Simulation summary

We ran r2SCAN on trigonal Ag5Pb2O6 [P-31m] and found that its volume is 15.2 Å³ per atom. Experiment gives it a volume of 15.13 Å³/atom (diffraction).
When monoclinic Mg2TaWN5 [Cm] is calculated with r2SCAN, the volume is 11.3 Å³ per atom.
We ran r2SCAN on cubic ScPtC [F-43m] and found that its volume is 13.8 Å³ per atom.
We ran PBE on alpha-tungsten monoboride [I41/amd] and found that its volume is 10.5 Å³ per atom. When it is measured, the volume is 10.27 Å³/atom (diffraction).
We ran LDA on monoclinic Lu4MnNi3Si4 [P21/m] and found that its volume is 15.1 Å³ per atom.
When monoclinic PbCu2O2 [C2/c] is calculated with r2SCAN+rVV10, the volume is 14.6 Å³ per atom. Experiment gives it a volume of 15.08 Å³/atom (diffraction).
We ran r2SCAN+U on triclinic dicobalt trioxide [P-1] and found that its volume is 9.2 Å³ per atom.
When tetragonal AuO [I41/a] is calculated with r2SCAN+rVV10, the volume is 15.4 Å³ per atom.
When cubic cobaltous chloride [Fd-3m] is calculated with r2SCAN+rVV10, the volume is 20.4 Å³ per atom. In experiments on CoCl2 (R-3m), the volume is 21.09 Å³/atom (diffraction).
When PaAuZn [P63/mmc] is calculated with r2SCAN, the volume is 20.1 Å³ per atom.
We ran r2SCAN on triclinic Na2Mn(SO4)F2 [P-1] and found that its volume is 12.1 Å³ per atom.
We ran r2SCAN on tetragonal AgMo2O6 [P4/mmm] and found that its volume is 12.6 Å³ per atom.